Simulation summary

Within PBEsol, NaCl-type hafnium monocarbide(001) (16.1-Å-thick slab) is found to have an average DOS within approximately ±0.2 eV of the Fermi level of 0.130 states/eV per atom.
Within PBEsol, MgCd$_{3}$SSe$_{3}$(11$\bar{2}$0) [R3m, #160] (8.5-Å-thick slab) is found to have an avg. NN distance r$_{NN}$ of 2.528 Å, a film thickness measured between the outermost atomic centers of 6.984 Å and a closest atom–atom distance of 2.464 Å.
Ti$_{4}$Co$_{4}$SbAs$_{3}$ [P$\bar{4}$3m, #215] was studied in PBE, where its isotropic aggregate V$_{S}$ equals 3.471 km/s and its θ$_{D}$ from the mean sound velocity equals 463.4 K.
lacunar spinel Mo$_{4}$GaSe$_{8}$ was studied in PBEsol, where its total magnetic moment per atom equals 0.06 μB per atom.
Co$_{\mathrm{Pt}}$ (next to 5 Al, 3 Cu and 3 Pt) in Pt$_{2}$CuAl$_{2}$ intermetallic [P3m1, #156] (substituted fraction x = 1/12) was studied in LDA (remark: doubtful: it includes the strain energy of another functional's geometry), where its substitutional energy equals 1.09 eV.
Within PBEsol, P substituting for N (next to 3 Hf and 3 Ti) in Hf2Ti2CN3 [R-3m] (8.33% P) is found to have a lattice parameter along the a axis of 3.143 Å, a unit-cell edge length c of 30.55 Å, a mean dopant–neighbour distance over the 6 closest atoms of 2.361 Å and a relative variation of the volume per atom of 3.345 %.
FeNi3B2 [Fmm2] was studied in PBEsol (remark: not the ground state), where its lattice parameter along the a axis equals 4.169 Å, its lattice constant b equals 7.030 Å, its unit-cell edge length c equals 6.993 Å, its density equals 8.218 g/cm^3, its avg. NN distance r$_{NN}$ equals 2.107 Å and its closest atom–atom distance equals 2.084 Å.
C$_{\mathrm{N}}$ (site 1 of 6) in indium gallium nitride InGa$_{5}$N$_{6}$ [P3m1, #156] (substituted fraction x = 1/18) was studied in PBE, where its calculated maximum gap around the Fermi energy equals 0.873 eV and its calculated electronic gap between occupied and empty levels equals 0.000 eV.
Within PBEsol, a neutral N vacancy (site 1 of 8) in Sn3GeSi2N8 [Pm] (28-atom cell) is found to have a calculated maximum gap around the Fermi energy of 1.025 eV and a calculated electronic gap between occupied and empty levels of 0.000 eV.
K$_{2}$ZrF$_{6}$ (potassium fluorozirconate) [C2/c, #15] was studied in PBEsol, where its density equals 3.670 g/cm^3, its lattice parameter along the a axis equals 6.518 Å, its lattice constant b equals 11.38 Å, its β angle of the conventional unit cell equals 90.43 ° and its mean bond length at the Zr site for 8-fold coordination equals 2.114 Å. In the lab, it shows a density of 3.48 g/cm³ (monoclinic, 293 K) and a = 6.566, b = 11.444, c = 6.942 Å (295 K, synchrotron powder X-ray diffraction, on the paper's own axes).
Within rSCAN, C15 ZrFe2 [Fd-3m] is found to have an average DOS within approximately ±0.4 eV of the Fermi level of 0.555 states/eV per atom, a near-E$_{F}$ spin polarization of -6.78 % and a largest local magnetic moment (spin contribution) of 2.231 Bohr magnetons. Experiment gives ZrFe2 (Fd-3m) an ordered moment of 2.11 μB (single crystal, for Fe, 4.2 K, polarized and unpolarized neutron diffraction).
Within LDA, a neutral Si interstitial in ZnSiN2 [P3m1] (36-atom cell, from the pure elements) is found to have a defect formation enthalpy ΔH$_{f}$ of 3.86 eV.
Within r2SCAN, P$_{\mathrm{S}}$ (next to 1 Mo and 2 Re) in MoReS$_{2}$Te$_{2}$ [Imm2, #44] (P doping level: 12.5%) is found to have a lattice parameter along the a axis of 7.026 Å, a lattice constant b of 7.328 Å, a unit-cell edge length c of 10.34 Å, a mean dopant–neighbour distance over the 3 closest atoms of 2.366 Å and a relative variation of the volume per atom of 0.011 %.
The (11-20) surface of ScGaN2 [P3m1] (5.0 Å film) was studied in PBEsol, where its calculated direct band gap equals 1.637 eV.
Within HSEsol, the (11-20) surface of Pb5S3SeTe [R3m] (8.6 Å film) is found to have an ionization potential of 5.01 eV.
The (010) surface of hafnium tantalum carbide HfTa$_{2}$C$_{3}$ [Immm, #71] (9.0-Å-thick slab) was studied in PBEsol, where its average DOS within approximately ±0.2 eV of the Fermi level equals 0.201 states/eV per atom.
Within PET-OMat-S+D3(BJ) (machine-learned potential), Ga$_{3}$Al$_{5}$Sb$_{3}$As$_{5}$ [Cm, #8] is found to have a longitudinal sound speed in the polycrystalline material of 4.912 km/s, an isotropic aggregate V$_{S}$ of 2.772 km/s and a θ$_{D}$ from the mean sound velocity of 313.6 K.
Within SCAN, the (010) surface of YF3 [Pnma] (10.4 Å film) is found to have an EA of 1.75 eV.
Within PBEsol, the (110) surface of Ti2GaAl [Pmmm] (4.6 Å film) is found to have an electron work function of 4.45 eV.
Ti$_{2}$TaNi$_{2}$PdGe$_{3}$ [Amm2, #38] was studied in r2SCAN (remark: doubtful: it includes the strain energy of another functional's geometry), where its formation energy equals -0.58 eV atom⁻¹.
Within PBE, a neutral Hf vacancy in HfTiSi4 [Amm2] (30-atom cell) is found to have an average DOS within approximately ±0.4 eV of the Fermi level of 0.260 states/eV per atom.
Within r2SCAN, Al3GaSbAs3 [R3m] is found to have a longitudinal sound speed in the polycrystalline material of 5.420 km/s, an isotropic aggregate V$_{S}$ of 3.132 km/s and a θ$_{D}$ from the mean sound velocity of 356.9 K.
Within HSE06@PBE, the (110) surface of CaCl$_{2}$ (calcium chloride) [Fm$\bar{3}$m, #225] (9.4-Å-thick slab) is found to have a calculated energy band gap of 5.89 eV. Measurements on bulk CaCl2 (Pnnm) find a band gap of 10.5 eV (single crystal, XPS and quantum yield).
Within PW91, a (100)-cut slab of Pt$_{2}$GeSi (thickness ≈ 8 Å, indexed as {110} in the underlying tetragonal cell) is found to have an electron work function of 4.97 eV.